First-principles data

r2SCAN run on trigonal VMo2 (space group P-3m1) finished: volume = 15 Å³/atom
r2SCAN run on orthorhombic Sr8Mg2NiPt (space group Imm2) (remark: the magnetic order is undecided) finished: largest atomic moment = 0.11 μB, magnetisation = 0.02 T, size of the spin polarisation at Fermi level = 26 %
r2SCANh run on Ca7(CN2)3F8 (space group C2/m) finished: volume = 14 Å³/atom
r2SCAN run on hexagonal TlScS2 (space group P6_3/mmc) finished: net magnetic moment = 0.0 μB/atom
r2SCAN run on monoclinic CaCuGe3 (space group P2/m) finished: net magnetic moment = 0.0 μB/atom
r2SCAN run on GaGeO2N (space group C2/m) finished: volume = 10 Å³/atom
r2SCAN run on cubic MnCoRhGa (space group F-43m) finished: largest atomic moment = 3.67 μB, magnetisation = 0.00 T, size of the spin polarisation at Fermi level = 0.00 %, lead of parallel spins over the best other order = -4 meV per magnetic atom; vs measured: MnCoRhGa (alloy, Fm-3m): saturation moment per atom = 0.8475 μB (5 K, SQUID magnetometry)
PBEsol run on SrNi2As (space group R-3m) finished: formation energy = -0.5 eV/atom
r2SCAN run on cubic Ru2AlGe (space group Fm-3m) finished: shear modulus = 113 GPa, Young's modulus = 293 GPa
r2SCAN+rVV10 run on monoclinic AsTeSe4 (space group C2/m) finished: formation energy = 0.0 eV/atom
a fit to the RPA's screening (on r2SCAN's bands) run on Sn2TeI2 (space group R-3m) finished: inverse range of the screening = 1.12 Å⁻¹
HSE06 run on α-TiNI (space group Pmmn) finished: calculated band gap = 0.5 eV
r2SCAN+U run on tetragonal ZnFeO2 (space group P4_2/mmc) finished: formation energy = -1.5 eV/atom
r2SCAN+rVV10 run on Sc2(CN2)3 (space group R-3c) finished: net magnetic moment = 0.0 μB/atom
r2SCAN run on rock-salt BaO (space group Fm-3m) finished: bulk modulus = 76 GPa; vs measured: bulk modulus = 74.06 GPa (298 K, isothermal)
r2SCAN run on hexagonal Ba2YMgSb3(10-15) slab (space group P6_3/mmc) finished: surface energy = 0.7 J/m2
HSE06 run on trigonal Bi8W7S14 (space group P3) (remark: without spin-orbit coupling) finished: calculated band gap = 0.4 eV
HSE06 run on tetragonal Sr2BeSi2O7 (space group P-42_1m) finished: calculated band gap = 6.8 eV
the Bethe-Salpeter equation (on r2SCAN's bands, from G0W0's gap) run on tetragonal AgMg2AlS4 (space group I-42m) finished: calculated photon energy of the first bright exciton (counted from G0W0's gap) = 4.12 eV
r2SCAN's bands fitted to HSE06's (with spin-orbit coupling) run on CsAu (space group Fm-3m), temperature: 600, bands: hse06, carriers: electrons, doping: 19 finished: band gap of the bands used, in HSE06 with spin-orbit coupling = 2.33 eV
r2SCAN run on orthorhombic Ca2Cu9Au (space group Immm) finished: phonon-limited resistivity at 300 K = 7 μΩ cm
HSE06 run on triclinic YBi5Ti3MoO18 (space group P1) finished: calculated least direct gap = 3.23 eV
r2SCAN run on orthorhombic Co2Ni (space group Pnma) finished: density = 9.18 g/cm³, energy above competing phases = 22 meV/atom, cohesive energy = 4.67 eV/atom, states at Fermi level = 0.83 per eV per atom
r2SCAN with the coupling to phonons run on tetragonal LiZn2GeO4 (space group I-42m), spin-orbit: if heavy finished: Sommerfeld coefficient γ in r2SCAN, with any correction for spin-orbit coupling = 4.20 mJ/(mol K²)